Simulation summary

Crystal & Space group & System & expt. & Functional & Remark & Result \\
\hline
orthorhombic ordered Ba$_{0.5}$Sr$_{0.5}$RuO$_3$ & Amm2 & ε_[001] = -0.5%, uniaxial & - & PBEsol & - & lattice constant a 7.475 Å; lattice constant b 3.249 Å; lattice constant c 10.27 Å; density 6.963 g/cm³; mean distance to the nearest neighbour 2.108 Å; shortest distance from Ru to its first shell of neighbours 1.932 Å \\
ordered In$_{0.5}$Ga$_{0.5}$Se$_{0.5}$Te$_{0.5}$ & - & isolated sheet & - & PBEsol & - & lattice constant a 4.008 Å; mean distance to the nearest neighbour 2.619 Å; height between the outermost atoms 5.206 Å \\
orthorhombic palladium disulfide (PdS$_2$) & Pbca & - & a = 5.46, b = 5.541, c = 7.531 Å (powder, on the paper's own axes), density = 4.71 g/cm³ (orthorhombic) & PBE+D3(BJ) & - & lattice constant a 5.510 Å; lattice constant b 5.576 Å; lattice constant c 7.119 Å; density 5.178 g/cm³; mean distance to the nearest neighbour 2.164 Å; shortest distance from Pd to its first shell of neighbours 2.335 Å \\
hexagonal PdNi$_3$In$_2$ & P-6m2 & - & - & PBEsol & - & lattice constant a 5.040 Å; lattice constant c 4.307 Å; density 8.975 g/cm³; mean distance to the nearest neighbour 2.531 Å \\
rhombohedral Y$_3$Sc$_4$N$_7$ & R3m & - & - & PBE & - & lattice constant a 3.317 Å; lattice constant c 56.82 Å; density 5.011 g/cm³; mean distance to the nearest neighbour 2.332 Å \\
orthorhombic ordered Hf$_{0.5}$Ti$_{1.5}$CN & Pmm2 & ε_[010] = +1.5%, uniaxial & - & PBEsol & - & lattice constant a 3.066 Å; lattice constant b 4.382 Å; lattice constant c 6.141 Å; density 7.528 g/cm³; mean distance to the nearest neighbour 2.144 Å; shortest distance from C to its first shell of neighbours 2.115 Å \\
orthorhombic Al$_4$P$_2$BiSb & Pmm2 & - & - & PBEsol & - & lattice constant a 4.133 Å; lattice constant b 8.267 Å; lattice constant c 5.864 Å; density 4.149 g/cm³; mean distance to the nearest neighbour 2.484 Å; shortest distance from Bi to its first shell of neighbours 2.669 Å \\
tetragonal V$_2$Ir$_3$Cu$_3$ & P-4m2 & at 15 GPa & - & PBEsol & - & lattice constant a 3.609 Å; lattice constant c 7.446 Å; density 14.88 g/cm³; mean distance to the nearest neighbour 2.540 Å \\
BaSrZr2O6 & Pmm2 & -2% uniaxial strain along [100] & - & PBEsol & - & lattice constant a 4.073 Å; lattice constant b 8.334 Å; lattice constant c 4.202 Å; density 5.861 g/cm³; mean distance to the nearest neighbour 2.193 Å; shortest distance from Sr to its first shell of neighbours 2.687 Å \\
hexagonal Mg$_2$Ni & - & - & a = 5.18, c = 13.19 Å (Ca), density = 3.46 g/cm³ (Mg2Ni type) & LDA & - & lattice constant a 5.077 Å; lattice constant c 12.90 Å; density 3.712 g/cm³; mean distance to the nearest neighbour 2.583 Å; shortest distance from Ni to its first shell of neighbours 2.538 Å; longest distance from Ni to its first shell of neighbours 2.621 Å \\
rhombohedral In$_2$CTe & R-3m & at 0.5 GPa & - & PBE & - & lattice constant a 3.684 Å; lattice constant c 21.22 Å; density 7.372 g/cm³; mean distance to the nearest neighbour 2.623 Å; shortest distance from In to its first shell of neighbours 2.446 Å; longest distance from In to its first shell of neighbours 2.446 Å \\
hexagonal copper(II) telluride (CuTe) & P6$_3$/mmc & at 2.5 GPa & CuTe (orthorhombic, Pmmn) at ambient pressure: density = 7.09 g/cm³ (298 K) & PBEsol & - & lattice constant a 4.207 Å; lattice constant c 18.31 Å; density 6.786 g/cm³; mean distance to the nearest neighbour 2.482 Å; mean distance from the Te site to its first shell of neighbours 2.538 Å \\
Hf4ZrN5 & R-3m & -1.5% biaxial strain in the (0001) plane & - & PBEsol & - & lattice constant a 3.136 Å; lattice constant c 39.55 Å; density 12.94 g/cm³; mean distance to the nearest neighbour 2.228 Å; shortest distance from N to its first shell of neighbours 2.205 Å; longest distance from N to its first shell of neighbours 2.282 Å \\
tetragonal arsenic pentafluoride (AsF$_5$) & I4/m & biaxially strained by -0.5% in the (001) plane & - & rev-vdW-DF2 & doubtful & lattice constant a 6.411 Å; mean distance to the nearest neighbour 1.775 Å; shortest distance from F to its first shell of neighbours 1.742 Å \\
orthorhombic PbCd$_2$SeTe$_2$ & Imm2 & at 6 GPa & - & r²SCAN & - & lattice constant a 4.290 Å; lattice constant b 4.585 Å; lattice constant c 19.84 Å; density 6.521 g/cm³; mean distance to the nearest neighbour 2.702 Å; shortest distance from Se to its first shell of neighbours 2.590 Å \\
rhombohedral KCu$_4$As$_2$ & R-3m & - & a = 4.12, c = 25.956 Å (CaCu4P2 type) & PBE & - & lattice constant a 4.140 Å; lattice constant c 26.21 Å; density 5.674 g/cm³; mean distance to the nearest neighbour 2.601 Å; shortest distance from Cu to its first shell of neighbours 2.451 Å; longest distance from Cu to its first shell of neighbours 3.089 Å \\